Ca2AgMg in Amm2 by hybrid DFT (HSE06) (remark: without LO-TO splitting) → highest zone-center phonon frequency 226 cm⁻¹
B$_{4}$P$_{2}$AsSb in No. 38 by PET-OMat-S (machine-learned potential) (remark: without LO-TO splitting) → highest zone-center phonon frequency 736 cm⁻¹
reidite-type HfSiO$_{4}$ by DFT (PBEsol) (remark: without LO-TO splitting) → highest zone-center phonon frequency 878 cm⁻¹ [experimental value: HfSiO4 (I41/amd): highest zone-centre phonon 1022 cm⁻¹ (powder, Raman spectroscopy)]
Cu$_{2}$YGeSi in No. 107 by DFT (r2SCAN) (remark: without LO-TO splitting) → highest zone-center phonon frequency 378 cm⁻¹
BeSrBaAs$_{2}$ in No. 36 by DFT (r2SCAN) (remark: without LO-TO splitting) → highest zone-center phonon frequency 511 cm⁻¹
GaAl2As3 in Cmc21 by PET-MAD-S 1.6 (machine-learned potential) (remark: without LO-TO splitting) → highest zone-center phonon frequency 376 cm⁻¹
LuCo2Ge2 in I4/mmm, +1.5% uniaxial strain along [001] by hybrid DFT (HSE06) (remark: without LO-TO splitting) → highest zone-center phonon frequency 325 cm⁻¹
Cd$_{4}$Hg$_{2}$SeTe$_{5}$ in No. 156, with the lattice vectors of Hg$_{2}$Zn$_{4}$SeTe$_{5}$ by DFT (r2SCAN) (remark: without LO-TO splitting) → highest zone-center phonon frequency 219 cm⁻¹
RhNaSe$_{2}$ in No. 160 by PET-OMat-S (machine-learned potential) (remark: without LO-TO splitting) → highest zone-center phonon frequency 225 cm⁻¹
BaHgZn2Ga in Imm2, at 2 GPa by DFT (r2SCAN) (remark: without LO-TO splitting) → highest zone-center phonon frequency 174 cm⁻¹
AlHfSe in No. 129 by DFT (r2SCAN) (remark: without LO-TO splitting) → highest zone-center phonon frequency 400 cm⁻¹
Ruddlesden-Popper Sr2TiO4 in I4/mmm, +1.2% shear strain between [110] and [001] by r2SCAN+D3(BJ)-ATM (remark: without LO-TO splitting) → highest zone-center phonon frequency 569 cm⁻¹ [experimental value: unstrained Sr2TiO4 (I4/mmm): highest zone-centre phonon 578 cm⁻¹ (powder, Raman)]
Na$_{2}$SrSiSSe$_{3}$ in No. 8 by MACE-MPA-0 (machine-learned potential) (remark: without LO-TO splitting) → highest zone-center phonon frequency 464 cm⁻¹
Cd4ZnSeTe4 in I-4m2 by DFT (r2SCAN) (remark: without LO-TO splitting) → highest zone-center phonon frequency 182 cm⁻¹
Bi$_{2}$IrLiO$_{6}$ in No. 146, ε$_{biax}$ = -1.2% in the (11$\bar{2}$0) plane by PET-OMat-S (machine-learned potential) (remark: without LO-TO splitting) → highest zone-center phonon frequency 606 cm⁻¹
Cu$_{2}$SrS$_{2}$ in No. 139 by PET-MAD-S 1.6 (machine-learned potential) (remark: without LO-TO splitting) → highest zone-center phonon frequency 314 cm⁻¹
GaYOSe$_{2}$ in No. 129, with the lattice vectors of YInOSe$_{2}$ by hybrid DFT (HSE06) (remark: without LO-TO splitting) → highest zone-center phonon frequency 484 cm⁻¹
AlAg$_{2}$ in No. 139 by EAM (force field) (remark: doubtful: it relaxed to a cell whose proportions differ from the given one's by over 8%; without LO-TO splitting) → highest zone-center phonon frequency 232 cm⁻¹
CdCa$_{3}$O$_{4}$ in No. 47, ε$_{biax}$ = -1.5% in the (001) plane by DFT (PBEsol) (remark: without LO-TO splitting) → highest zone-center phonon frequency 458 cm⁻¹
Cd$_{2}$Zn in No. 225 by optB88-vdW (remark: without LO-TO splitting) → highest zone-center phonon frequency 137 cm⁻¹
Ca4BaTe5 in I4/mmm by PET-OMAD-S (machine-learned potential) (remark: without LO-TO splitting) → highest zone-center phonon frequency 195 cm⁻¹
CoPtMo$_{2}$ in No. 25 by PET-OMat-S (machine-learned potential) (remark: without LO-TO splitting) → highest zone-center phonon frequency 213 cm⁻¹
SrCu2O4 in Pmna by DFT (PBEsol) (remark: without LO-TO splitting) → highest zone-center phonon frequency 679 cm⁻¹
Au$_{3}$Sr in No. 166 by DFT (PBEsol) (remark: without LO-TO splitting) → highest zone-center phonon frequency 142 cm⁻¹